Simulation summary

rVV10 predicts that Nb3VSe8 (space group P-6m2) has a volume of 22.2 Å³/atom.
DFT (r2SCAN) predicts that NiPtAu2Ag4 (space group Pm) (+3% biaxial strain in the (001) plane, other dimensions held) has a mean distance to the nearest neighbour of 2.809 Å, a shortest distance from Au to its first shell of neighbours of 2.741 Å and a longest distance from Au to its first shell of neighbours of 2.989 Å.
DFT (r2SCAN) predicts that Ca$_2$ZrSnS$_6$ (space group P2$_1$/c) ((001)-plane biaxial strain: +1.6%) has a lattice constant a of 6.690 Å, a lattice constant b of 7.148 Å, a lattice constant c of 11.60 Å, a density of 3.527 g/cm³, a mean distance to the nearest neighbour of 2.613 Å and a shortest distance from Zr to its first shell of neighbours of 2.562 Å.
PET-MAD-S 1.6 (machine-learned potential) predicts that PdGe (space group Cmcm) has a volume of 17.0 Å³/atom. Experiment gives PdGe (Pnma) a volume of 15.75 Å³/atom (diffraction).
EV93 predicts that Cu$_2$ZnSnS$_4$ (space group Ama2) has a density of states within about 0.4 eV of the Fermi level of 0.315 states/eV per atom.
PBEsol+DMFT gives RbV$_2$S$_2$O (space group P4/mmm) a theoretical band gap of 0.00 eV.
DFT-PBEsol gives TaIrCo$_4$ (space group F$\bar{4}$3m) ((001)-plane biaxial strain: -0.75%) a net magnetic moment of 0.84 μB/atom.
rigid-ion Morse (force field) gives CaTiGe$_2$O$_7$ (space group C2) ((001)-plane biaxial strain: +0.5%) a volume of 12.7 Å³/atom.
mBEEF predicts that Li$_3$SbS$_4$ (space group I4/mmm) has a density of states within about 0.2 eV of the Fermi level of 0.441 states/eV per atom.
rev-vdW-DF2 gives ZrNbPt$_2$Pd$_4$ (space group P4/mmm) a density of states within about 0.2 eV of the Fermi level of 0.934 states/eV per atom.
DFT-PBEsol gives Ba$_3$V$_2$O$_8$ (space group R$\bar{3}$m) ((0001)-plane biaxial strain: -2%) a theoretical band gap of 3.75 eV. As measured, unstrained Ba3V2O8 (R-3m) has a band gap of 3.8 eV (powder, diffuse reflectance).
DFT (LDA) predicts that Co$_2$PtNiSi$_4$ (space group Amm2) has a density of states within about 0.2 eV of the Fermi level of 0.547 states/eV per atom and a largest spin moment on one atom of 0.000 μB.
GFN1-xTB (tight binding) predicts that WRu$_8$ (space group I4/mmm) has a volume of 14.4 Å³/atom.
hybrid DFT (HSE06) predicts that PtMn (space group P4/mmm) (remark: doubtful: the run may have ended in a false, metastable or unconverged electronic or spin state) has a density of states within about 0.4 eV of the Fermi level of 0.256 states/eV per atom.
DFT-PBEsol gives RuZn$_7$ (space group Fm$\bar{3}$m) (+2% uniaxial deformation along [001]) a volume of 13.7 Å³/atom.
r2SCAN+D3(BJ) predicts that C$_{12}$H$_{10}$S$_2$ (space group P2$_1$/c) has a theoretical smallest direct gap of 2.248 eV.